Computed values

Calculations on cubic AcN (actinium nitride) (Fm3̄m) with r2SCAN meta-GGA yield an E_form of -1.29 eV atom⁻¹.
Calculations on monoclinic AcPt₂Pb₂ (P2₁/m) with r2SCAN meta-GGA yield a ρ_calc of 13.51 g/cm^3, a formation energy ΔEcp relative to the most competing phases of 8 meV/atom, a cohesive energy (E_coh) of 4.82 eV atom⁻¹ and an electronic density of states at the Fermi level N(EF) of 0.57 per eV per atom.
Calculations on trigonal Na₂ThF₆ (P321) with HSE06 hybrid DFT yield a computed band gap of 9.07 eV.
Calculations on a gate stack of 3.25 nm HfO₂ on 1.4 nm SiO₂ with isolated Zr dopants in the HfO₂ and an interface dipole of +0.4 V with HSE06 trap levels in multiphonon rate equations with Poisson's equation yield a log₁₀ of the Vth drift in mV of -0.693.
Calculations on monoclinic Cu₅In₂Al₃O₁₀ (C2/m) with r2SCAN meta-GGA yield an average volume per atom of 11.3 Å³/atom.
Calculations on GaAs, doped with 10^17.6 cm⁻³ Be, grown at 600 °C with anion share 0.5 with HSE (33% exact exchange) defect and phase energies with PBEsol corrections in mass action (remark: in holes, at the solubility limit) yield a log10 of the doping limit per cubic centimeter of 19.53.
With r2SCAN meta-GGA, we obtain for triclinic ordered W₀.₂₅Mo₁.₇₅N₃(1̄21̄1) surface (P1) a specific surface energy of 2.69 J/m2.
Calculations on Ba2InO3Cl (P4/nmm) with r2SCAN meta-GGA yield a magnetization M of 0.00 Bohr magnetons per atom.
With HSE06+D3, we obtain for GaAlS3 (R-3m) a computed band gap of 2.68 eV.
With r²SCAN+rVV10, we obtain for hexagonal ScAlO₃ (scandium aluminate) (P6₃/mmc) a magnetization M of 0.00 Bohr magnetons per atom.
With r2SCAN meta-GGA, we obtain for trigonal Re₂Pd₂Ag (P3̄m1) a ρ_calc of 15.18 g/cm^3, a cohesive energy (E_coh) of 5.25 eV atom⁻¹ and an electronic density of states at the Fermi level N(EF) of 0.755 per eV per atom.
Calculations on tetragonal silver mercury iodide with r²SCAN+rVV10 yield a computed band gap of 1.54 eV. Experiment gives Ag2HgI4 (I-4) a band gap of 2.45 eV (nanostructure, diffuse reflectance).
Calculations on C15 CeOs₂ with DFT (PBE) yield a ρ_calc of 15.58 g/cm^3, a formation energy ΔEcp relative to the most competing phases of 11 meV/atom, a cohesive energy (E_coh) of 7.28 eV atom⁻¹ and an electronic density of states at the Fermi level N(EF) of 1.03 per eV per atom.
With VASP (RPBE), we obtain for Pt(111) with a top layer of Pt₃Au (temp. 400 °C, pressure 100 Pa) (remark: counted from water less hydrogen) an energy of O(ads) of 1.22 eV.
Calculations on orthorhombic CaIn₂Te₄ (Cccm) with r²SCAN+rVV10 yield an average volume per atom of 33.9 Å³/atom.
Calculations on laumontite-type SiGeO₄ incorporating 2 CF₂ bridging units with PBE perturbation theory for the electronic part and Born charges, with r²SCAN-D4 force constants yield a static dielectric constant of 3.98.